Calculated properties

YSc₄In₂N₇ in No. 8; LDA; calculated E_gap: 0.7 eV
Fe2CoZn in P4/mmm, on the lattice of Fe2CoAl; revPBE; magnetic moment: 1.6 Bohr magnetons per atom
GaIn3O6 in Cm, +0.8% biaxial strain in the (001) plane; PBE; electron band mass: 0.17 m0
ordered Hg₀.₅Mg₀.₅S in No. 156, +1% axial strain in the [0001] direction; PBE; calculated E_g^dir: 0.750 eV
SrPbTi₂O₆ in No. 123; PBEsol (remark: doubtful); hole effective mass (harmonic mean over directions): 1.401 m0
ScGaAlN₃ in No. 156; PET-MAD-S 1.6 (machine-learned potential); bulk modulus K: 237 GPa
HfNb2O6 in C2, on the lattice of HfTi2O6; revPBE; near-Fermi-level density of states (DOS, window half-width ≈ 0.2 eV): 0.612 states/eV per atom
ordered Zr₀.₅Ti₀.₅O₂ in No. 65, biaxially strained by +1.6% in the (100) plane, cell otherwise fixed; PBEsol; mean distance to the closest neighbouring atom: 2.002 Å; shortest Ti–X distance (X in the first shell): 1.963 Å; d_max from Ti to its first coordination shell: 2.022 Å
Cs in Im-3m, -3% biaxial strain in the (111) plane; SevenNet-l3i5 (machine-learned potential) (remark: doubtful: the result may have an error that comes from the set-up or the analysis); mean atomic volume: 105 A^3/atom [measured: unstrained Cs (Im-3m): volume 111.66 Å³/atom (78 K, diffraction)]
NbMo₂ in No. 164; r2SCAN+rVV10; mean atomic volume: 16 A^3/atom
ordered CoGe₀.₅Si₀.₅ in No. 31; RPBE; magnetic moment: 0.2 Bohr magnetons per atom
NbNi3 in Pmmn, +1.5% biaxial strain in the (001) plane, other dimensions held; PBE; calculated E_gap: 0.0 eV
CuNi₂I₆, two-dimensional (2D) nanosheet; PBE; maximum site-projected spin moment: 1.173 μ_B
ordered Sn₀.₂₅Ge₀.₇₅S₀.₂₅Se₀.₅Te₀.₂₅ in No. 25; PET-OMat-S (machine-learned potential); mean atomic volume: 25 A^3/atom
Na₄NI in No. 187; PBE0; calculated E_g^dir: 0.617 eV
BaGaGeH in P3m1; r2SCAN; mean atomic volume: 21 A^3/atom
YNbCoAu in Amm2, +1.5% uniaxial strain along [001]; r2SCAN; d_max from Y to its first coordination shell: 2.842 Å; average transverse strain: -0.491 %
Sn2Ge3SSe4 in Cm; PBEsol; mean atomic volume: 23 A^3/atom
ordered Sn₀.₅Si₀.₅O₂ in No. 7, under biaxial strain of +1.5% in the (001) plane; PBEsol; ΔE vs. the undeformed cell: 0.267 meV/atom; average in-plane stress (tensile positive): 0.421 GPa
YGa₂AlN₄ in No. 119; PBEsol; theoretical density: 6.026 g cm⁻³; mean distance to the closest neighbouring atom: 2.026 Å; unit-cell edge length a: 4.536 Å; c-axis length: 8.342 Å; average Ga-site bond length (6 nearest neighbors): 2.195 Å
Li₂TiWO₆ in No. 146; PBE; hole effective mass (harmonic mean over directions): 1.890 m0
RuNi₃Ge₄ in No. 6, +3.6% axial strain in the [001] direction; PBEsol; near-Fermi-level density of states (DOS, window half-width ≈ 0.2 eV): 0.289 states/eV per atom; ΔE vs. the undeformed cell: 8.372 meV/atom; applied uniaxial stress (σ > 0 for tension): 5.594 GPa
AuAg in No. 221; SCAN; near-Fermi-level density of states (DOS, window half-width ≈ 0.2 eV): 0.277 states/eV per atom; mean Fermi speed: 13.09 10⁵ m/s
AgBr in F-43m, +1.5% biaxial strain in the (001) plane, other dimensions held; PBEsol+D3(BJ); hole effective mass (harmonic mean over directions): 0.459 m0; ΔE vs. the undeformed cell: 2.752 meV/atom; average in-plane stress (tensile positive): 1.176 GPa [measured: unstrained AgBr (Fm-3m): hole mass 1.71 m_e (single crystal, polaron mass; one of two values from band anisotropy, cyclotron resonance)]
ordered SiAs₀.₅P₀.₅, two-dimensional (2D) nanosheet, biaxially strained in plane by +2%; AM05; electron affinity (EA): 3.8 eV
InGaSe2 in P3m1, +1.5% biaxial strain in the (0001) plane; PBEsol+D3(BJ); calculated E_g^dir: 0.171 eV
ordered AlSe₀.₂₅S₀.₇₅ in No. 156; PBE+D3(BJ); bulk modulus K: 34 GPa
Sn3Se2Te in I4/mmm; PBE; E_form: -0.4 eV atom⁻¹
CsCl-type MgPd in No. 221, +3% axial strain in the [001] direction; r2SCAN; mean atomic volume: 16 A^3/atom [measured: unstrained MgPd (Pm-3m): volume 15.19 Å³/atom (diffraction)]
fcc Ir in No. 225; SevenNet-l3i5 (machine-learned potential); longitudinal acoustic velocity (polycrystalline average): 4.859 km/s; v_t (polycrystal): 2.365 km/s; Debye temperature from elastic constants: 324.0 K [measured: longitudinal speed of sound 5.38 km/s (298 K), transverse speed of sound 3.145 km/s (298 K, quasi-isotropic), Debye temperature 420 K (calorimetric, fit of specific heat)]
TaMn₄Al₈ in No. 139; PBE; E_form: -0.2 eV atom⁻¹
SnZrGe₂ in No. 115; PBE; E_form: 0.2 eV atom⁻¹